{"formula": "C10H10Au2Cl2N2O2", "sg": "P-1", "xc": "LDA", "remark": "doubtful", "electron effective mass [m0]": 3.29}
{"formula": "W₄Te₅S₃", "sg": "Cm", "xc": "rVV10", "formation enthalpy [eV per atom]": -0.29}
{"formula": "copper tantalum oxide CuTa₂O₆", "sg": "P4₂/mnm", "case": "uniaxial [110] strain of -1.5%", "xc": "r2SCAN", "volume [Å3/atom]": 11.4}
{"formula": "ReW3Se7Te", "sg": "P3m1", "xc": "PBEsol+SOC", "electronic DOS in a window of about ±0.4 eV centered on the Fermi energy [states/eV per atom]": 0.205}
{"formula": "manganese molybdenum silicide Mn₅MoSi₂", "sg": "P4̄m2", "xc": "RPA@r2SCAN", "remark": "doubtful: it includes the strain energy of another functional's geometry", "formation enthalpy [eV per atom]": -0.19}
{"formula": "Sr₃Y₂Cu₂O₅Se₂", "sg": "I4/mmm", "xc": "r2SCAN", "volume [Å3/atom]": 17.8}
{"formula": "AsSeCl", "sg": "P2₁/m", "xc": "r2SCAN+D3(BJ)", "formation enthalpy [eV per atom]": -0.42}
{"formula": "Na₂LiCa₆N₃Se₃", "sg": "C2/m", "case": "biaxial ε∥ = +1.5%, (100) plane", "xc": "HSE06", "theoretical electronic band gap [eV]": 1.80}
{"formula": "intermetallic W₂RuCo", "sg": "P4/mmm", "xc": "PET-OMat-S (machine-learned potential)", "volume [Å3/atom]": 14.1}
{"formula": "intermetallic NbW₃Mo", "sg": "Fmm2", "case": "under 8 GPa", "xc": "r2SCAN", "unit-cell edge length a [Å]": 3.156, "lattice constant b [Å]": 4.467, "c-axis length [Å]": 22.42, "density [g/cm3]": 15.55, "mean NN distance [Å]": 2.713, "shortest center-to-vertex distance in the Mo coordination polyhedron [Å]": 2.703}
{"formula": "CaNiCoC2", "sg": "I-4m2", "xc": "PBEsol", "volume [Å3/atom]": 11.3}
{"formula": "Cu₂CdSnS₃Se", "sg": "Cm", "case": "Cm configuration, 50% heteroatomic pairs", "xc": "r2SCAN-L", "remark": "doubtful: it includes the strain energy of another functional's geometry", "energy difference ΔE with respect to the Cm arrangement having 67% dissimilar-atom pairs [meV per atom]": 73.69}
{"formula": "sodium iron phosphide NaFeP", "sg": "P4/nmm", "case": "under 4.5 GPa", "xc": "rSCAN", "electronic DOS in a window of about ±0.2 eV centered on the Fermi energy [states/eV per atom]": 0.379}
{"formula": "C8H7BrO2", "sg": "P-1", "experiment": "a = 7.11, b = 7.747, c = 7.835 Å (single crystal, 173 K, single-crystal X-ray diffraction, on the paper's own axes)", "xc": "HSE06+D3", "unit-cell edge length a [Å]": 7.092, "lattice constant b [Å]": 7.836, "c-axis length [Å]": 7.833, "density [g/cm3]": 1.833, "mean NN distance [Å]": 1.185}
{"formula": "CsOsF6", "sg": "R-3m", "case": "-0.5% uniaxial strain along [1-100]", "xc": "DD-RSH-CAM", "net spin moment [μ_B/atom]": 0.38}
{"formula": "calcium zinc telluride Ca₂ZnTe₃", "sg": "Immm", "xc": "RS-DDH", "theoretical electronic band gap [eV]": 1.27}